LDA run on TaMoS₄ (P6̄m2), substitutional vanadium impurity at the Ta site, 1 in every 4 substituted finished: electronic density of states near the Fermi level (within about 0.4 eV) = 0.353 states/eV per atom, net μ_spin per cell = 0.004 μ_B, largest on-site spin moment = 0.001 μ_B
PBE0@PBE run on ferroelectric LiNbO₃ finished: calculated width of the largest electronic gap close to EF = 6.165 eV, calculated gap between the highest occupied and lowest unoccupied levels = 6.165 eV [experimental value: band gap = 4.0 eV (approximate)]
RPBE+D3 run on Ga₃Al₂P₃As₂ (Cm), substitutional S impurity at the As site (S_{As}) (next to 3 Al and 1 Ga), 1 in every 6 substituted finished: calculated width of the largest electronic gap close to EF = 1.593 eV, calculated gap between the highest occupied and lowest unoccupied levels = 0.000 eV
r²SCAN run on fcc Ti, (001) face, film 12.3 angstroms in thickness finished: surface energy γ = 1.8 J m-2 [experimental value: Ti (phase not stated): mean surface energy = 1.69 J/m² (solid-vapor, at the melting point)]
PBE+D3(BJ) run on Li₂Mo₆P₃Cl₃ (Pm), isolated sheet, 1 ML (remark: doubtful) finished: conduction band minimum below the vacuum level = 3.9 eV
PBE+D4 run on fcc Au finished: electronic density of states near the Fermi level (within about 0.2 eV) = 0.284 states/eV per atom, Fermi-surface average of vF = 13.45 10⁵ m/s
r²SCAN run on spinel MgRh₂O₄, substitutional In impurity at the Mg site (In_{Mg}), 1 in every 8 substituted finished: calculated width of the largest electronic gap close to EF = 0.737 eV, calculated gap between the highest occupied and lowest unoccupied levels = 0.000 eV
GGA-PBE run on ordered Cd₀.₂Hg₀.₈S (I4̄m2), (100) face, film 4.2 angstroms in thickness finished: conduction band minimum below the vacuum level = 4.4 eV
r²SCAN run on TiMo₇N₈ (P3m1), neutral vacancy on the Mo sublattice (V_{Mo}) (site 1 of 3), 32-atom simulation cell finished: mean outward relaxation of the nearest neighbours around the defect = 0.005 Å, maximum host-atom displacement Δr_max = 0.162 Å
GGA-PBE run on Zr4CN3 (Pm-3m) finished: formation enthalpy = -1.6 eV atom⁻¹
GGA-PBE run on cassiterite (SnO₂) finished: calculated band gap = 1.1 eV [experimental value: band gap = 3.5 eV (rutile)]
PBEsol+D3(BJ) run on LiGaCl₄ (C2/m), isolated sheet, number of layers: 2 finished: ionization potential (IP) = 7.9 eV
PET-OMat-S+D3(BJ) (machine-learned potential) run on In₄AlAs₂Sb₃ (R3m) finished: modulus of rigidity (Hill average) = 20.96 GPa, Hill-averaged Young's modulus = 54.86 GPa, c11 = 80.80 GPa, c12 = 33.75 GPa, c13 = 28.31 GPa, c33 = 88.31 GPa
PET-OMat-S (machine-learned potential) run on ordered Li₂S₀.₅Se₀.₅ (R3̄m), (112̄0) face, film 10.4 angstroms in thickness finished: surface energy γ = 0.4 J m-2
GGA-PBEsol run on layered LiCoO₂ (R3̄m) finished: average volume per atom = 8 A^3/atom [experimental value: volume = 8.06 Å³/atom (diffraction)]
PET-OMAD-S (machine-learned potential) run on VCoSi (Pnma), (100) face, film 8.9 angstroms in thickness finished: surface energy γ = 3.5 J m-2
PBE+D3 run on Mg₂Ge₂C₂SeS (Fmm2) finished: me* = 0.35 m0
GGA-PBE run on Nb₄P₄Se₃S (C2) (remark: doubtful: it includes the strain energy of another functional's geometry) finished: formation enthalpy = -0.7 eV atom⁻¹
GGA-PBE run on Li₁₅Si₄ (I4̄3d) (remark: doubtful) finished: electronic density of states near the Fermi level (within about 0.4 eV) = 0.246 states/eV per atom
r²SCAN run on ordered In₀.₂Al₀.₈N (R3̄m), neutral vacancy on the Al sublattice (V_{Al}) (site 2 of 2), 40-atom supercell, elemental reference states finished: formation energy E_f = 8.4 eV
PET-OMAD-S (machine-learned potential) run on ZrSi2 (Cmcm), (001) surface, 3.7 Å film finished: surface energy γ = 1.7 J m-2
r2SCAN+D3(BJ) run on Th2Se3S3 (Pm) finished: average nearest-neighbor distance for selenium atoms = 2.469 Å, average nearest-neighbor distance for sulfur atoms = 2.457 Å
LDA run on Mn₂CoNi (P4/mmm), (110) face, film 4.0 angstroms in thickness finished: work function φ = 4.4 eV
r²SCAN run on In2GaAs2Sb (Imm2), (010) surface, 6.4 Å film finished: calculated band gap = 0.5 eV